Al₃InN₂As₂ [P3m1, trigonal], P = 20 GPa; r²SCAN; relative change in volume ΔV/V0 -13.51 %
Ga₆AuLa [P4/mmm, tetragonal]; r²SCAN; electronic density of states near the Fermi level (within about 0.2 eV) 0.254 states/eV per atom
α-N [Pa3̄, cubic]; HSE06+D3; lattice parameter a 5.545 Å; theoretical density 1.091 g/cc; mean nearest-neighbour distance 1.102 Å; smallest first-neighbour distance of nitrogen 1.102 Å; longest N–neighbour distance in the first coordination sphere 1.102 Å [expt.: a = 5.66 Å (cubic), density 1.03 g/cm³ (cubic, 20 K)]
GaCaSr₂N₃ [P4/mmm, tetragonal], [110]–[001] shear strain: +3.6%; r2SCAN0; calculated band gap 1.23 eV
PdYLiSi [F4̄3m, cubic]; SevenNet-0 (machine-learned potential); volume per atom 17.0 A^3/atom
FeB₄ [Immm, orthorhombic]; MS-PBEl; formation energy from the elements -0.11 eV per atom
Pt5IrSi3 [Amm2]; PBEsol; lowest ω_opt(Γ) (< 0 if imaginary) 47.47 1/cm
CuRh [R3̄m, rhombohedral]; MS2; volume per atom 12.6 A^3/atom
BeNaP [P6̄m2, hexagonal]; HSE06; calculated band gap 1.30 eV
monoclinic wolframite NbScO₄, +2% axial strain along [001] at fixed cross-section; r²SCAN; energy relative to the unstrained structure 4.405 meV atom⁻¹; σ (uniaxial, tension positive) 5.997 GPa
Cu₇Ag [Fm3̄m, cubic]; PBEsol; room-temperature resistivity 2.2 μΩ cm
CdNa₂STe [P3m1, trigonal], [11̄00]–[0001] shear strain: +3.38%; PBEsol; energy relative to the unstrained structure 1.340 meV atom⁻¹; shear stress component 0.497 GPa
AlGaS₂Se [Cm, monoclinic], +2.4% axial strain along [010] at fixed cross-section; r²SCAN; energy relative to the unstrained structure 4.146 meV atom⁻¹; σ (uniaxial, tension positive) 2.446 GPa
Cu₂Rb₂SSe [Amm2, orthorhombic]; r²SCAN; volume per atom 31.5 A^3/atom
Sr₂GeO₄ [I4/mmm, tetragonal], +1% biaxial strain parallel to (001); r²SCAN; volume per atom 13.2 A^3/atom
ScK₃Cl₆ [R3̄, rhombohedral], uniaxial [0001] strain of +2.4%; HSE06+BSE; EB of the lowest-lying direct exciton 2.362 eV; EX (lowest bright state) 3.926 eV; RI at 589 nm (incl. excitons) 1.752
Ni₅Ti [Cmmm, orthorhombic], uniaxial [001] strain of -3%; LDA; volume per atom 10.5 A^3/atom
InSr₂SbO₆ [C2/m, monoclinic]; HSE06; calculated smallest direct gap 3.614 eV [expt.: InSr2SbO6 (P21/c): band gap 4.2 eV (powder, diffuse reflectance)]
TeO₂ [Ima2, orthorhombic]; PBEsol; calculated band gap 2.58 eV [expt.: TeO2 (P41212): optical gap 3.69 eV (from a Tauc plot for an indirect gap, at room temperature, by diffuse reflectance, on a powder)]
Ti4Ga3 [P6/mmm]; r²SCAN; formation energy from the elements -0.50 eV per atom
GaAlAs2 [Pmm2], on the lattice of GaAlP2; r²SCAN (remark: without LO-TO splitting); maximum zone-center phonon frequency (no LO-TO splitting) 425 1/cm
3R-MoS₂, +2% axial strain along [11̄00] at fixed cross-section; GFN1-xTB (tight binding) (remark: doubtful: it relaxed to a cell whose proportions differ from the given one's by over 8%); calculated smallest direct gap 1.264 eV
GaAl [P6̄m2, hexagonal]; SevenNet-l3i5 (machine-learned potential); volume per atom 17.8 A^3/atom
RbCsGeBr₄ [I4mm, tetragonal]; r²SCAN; direction-averaged hole mass mh (harmonic mean) 0.163 mₑ